First-principles data

Crystal & Space group & System & Method & Result & observed \\
\hline
TaSi2 (tantalum disilicide) & Fddd, orthorhombic & - & PBE & length of lattice vector a 4.801 Å; lattice parameter b 8.535 Å; c 8.661 Å & - \\
ordered Sn0.25Si0.75 & C2/m, monoclinic & Bi_Sn center, 1/8 substitution & PBE & length of lattice vector a 15.24 Å; lattice parameter b 3.993 Å; c 7.092 Å; ⟨d⟩ from the doped site to its 4 NNs 2.755 Å; change in cell volume per atom 0.732 % & - \\
KS & P-62m & Br substituting for S (site 2 of 2), 16.7% Br & PBE & length of lattice vector a 8.509 Å; c 6.167 Å; mean separation between the doped site and its nearest neighbour (NN) 3.083 Å; change in cell volume per atom 3.186 % & - \\
InGaAl2P4 & P-4m2, tetragonal & Bi_P center (next to 2 Al and 2 Ga), 6.25% Bi substitution & PBE & length of lattice vector a 4.011 Å; c 11.33 Å; ⟨d⟩ from the doped site to its 4 NNs 2.652 Å; change in cell volume per atom 2.854 % & - \\
NbTiAl10 & P312, trigonal & Zn_Al center (site 2 of 5), 1/30 substitution & PBEsol & length of lattice vector a 4.969 Å; c 8.988 Å; ⟨d⟩ from the doped site to its 12 NNs 2.833 Å; change in cell volume per atom -0.162 % & - \\
Lu4IrCuZn2 & R-3m, rhombohedral & - & r2SCAN & length of lattice vector a 4.807 Å; c 23.55 Å; ρ_calc 11.48 g/cm^3; nearest-neighbor distance averaged over all atoms 2.919 Å; shortest interatomic distance d_min 2.901 Å & - \\
Li2PdAl & F-43m, cubic & - & PBE & length of lattice vector a 6.103 Å; ρ_calc 4.303 g/cm^3; nearest-neighbor distance averaged over all atoms 2.643 Å; shortest interatomic distance d_min 2.643 Å & a = 6.033 Å (diffraction) \\
stannite copper manganese tin sulfide & - & Cd_Cu center, 1/8 substitution & PBEsol & length of lattice vector a 5.467 Å; c 10.76 Å; ⟨d⟩ from the doped site to its 4 NNs 2.502 Å; change in cell volume per atom 2.658 % & - \\
B31 rhodium germanide & - & - & PBEsol & length of lattice vector a 5.673 Å; lattice parameter b 3.255 Å; c 6.458 Å; ρ_calc 9.777 g/cm^3; nearest-neighbor distance averaged over all atoms 2.463 Å; shortest interatomic distance d_min 2.463 Å & a = 5.7, b = 3.25, c = 6.48 Å (diffraction, on the paper's own axes), density = 9.8 g/cm³ \\
ZrCuSi2 & P4/nmm & - & PBEsol & length of lattice vector a 3.677 Å; c 8.938 Å; ρ_calc 5.796 g/cm^3; nearest-neighbor distance averaged over all atoms 2.528 Å; shortest interatomic distance d_min 2.390 Å & - \\
ordered PtGe0.5Si0.5 & Pmn2_1, orthorhombic & - & PBE & length of lattice vector a 3.664 Å; lattice parameter b 5.799 Å; c 6.071 Å; ρ_calc 12.64 g/cm^3; nearest-neighbor distance averaged over all atoms 2.482 Å; shortest interatomic distance d_min 2.442 Å & - \\
Mg3S2Se & C2/m, monoclinic & As_S center, +2% (11-20) biaxial strain ({110} of the parent cubic lattice), 1 out of 8 replaced & LDA & length of lattice vector a 6.523 Å; lattice parameter b 3.658 Å; c 9.226 Å; ⟨d⟩ from the doped site to its 6 NNs 2.657 Å; change in cell volume per atom 0.143 % & - \\